According to r2SCAN, Hf32C16N (space group R-3m) (no spin) has a volume of 16.0 Å³ per atom.
At the r2SCAN level, chalcostibite CuSbS2 (space group Pnma) shows a volume of 21.0 Å³ per atom. When it is measured, the volume is 20.69 Å³/atom (diffraction).
According to HSE06, monoclinic InGaSnO5 (space group P2/m) has a volume of 12.8 Å³ per atom.
According to r2SCAN, tetragonal PrSi2 (space group I4_1/amd) has a volume of 21.2 Å³ per atom.
According to r2SCAN, cubic Ca3PI3 (space group I4_132) has a volume of 33.9 Å³ per atom. In the lab, Ca3PI3 (I4132) shows a volume of 33.35 Å³/atom (diffraction).
According to r²SCAN+U, Li4Ni3Sn3Sb2O16 (space group Cm) has a volume of 11.0 Å³ per atom.
According to r²SCAN+D4, Zr2Se2S (space group P21/m) has a volume of 22.9 Å³ per atom.
According to r2SCAN, tetragonal Ti3AlN (space group P4/mbm) has a volume of 13.9 Å³ per atom.
According to r2SCAN, Y2AgZn16 (space group R3m) has a volume of 15.6 Å³ per atom.
According to r²SCAN+rVV10, orthorhombic HfPS (space group Immm) has a volume of 17.5 Å³ per atom.
At the r²SCANh level, Ga7AlNb8O32 (space group Cm) shows a volume of 12.2 Å³ per atom.
According to r²SCAN+rVV10, tetragonal CaYAlO4 (space group I4mm) has a volume of 11.1 Å³ per atom.
At the r2SCAN level, rhombohedral NaLaSe2 (space group R-3m) shows a volume of 28.5 Å³ per atom.
According to r²SCAN+rVV10, BaCuSF (space group P4/nmm) has a volume of 18.7 Å³ per atom.
According to r2SCAN, BaRhBi (space group C2/m) has a volume of 30.3 Å³ per atom.
At the r2SCAN level, hexagonal Ta2ZnB (space group P6_3/mmc) shows a volume of 15.0 Å³ per atom.
According to HSE06, ScMo2O6 (space group P42/mnm) has a volume of 11.4 Å³ per atom.
According to HSE06, delafossite CuScO2 (space group R-3m) has a volume of 12.8 Å³ per atom. Experiment gives it a volume of 12.75 Å³/atom (diffraction).
According to r2SCAN, monoclinic NiPt3Si4 (space group P2_1/m) has a volume of 14.3 Å³ per atom.
At the r2SCAN level, tetragonal ordered Ta0.5Nb0.5O2 (space group I4_1/a) shows a volume of 11.8 Å³ per atom.
According to r2SCAN, Sr2ZnN2 (space group I4/mmm) has a volume of 19.0 Å³ per atom. In the lab, it shows a volume of 19.24 Å³/atom (diffraction).
According to r2SCAN, hexagonal TcRu (space group P-6m2) has a volume of 13.8 Å³ per atom.
At the HSEsol level, orthorhombic K2NaInAs2 (space group Ibam) shows a volume of 28.6 Å³ per atom. As measured, K2NaInAs2 (Ibam) has a volume of 29.26 Å³/atom (diffraction).
According to r²SCAN+rVV10, hexagonal Ti4GeN3 (space group P6_3/mmc) has a volume of 11.0 Å³ per atom.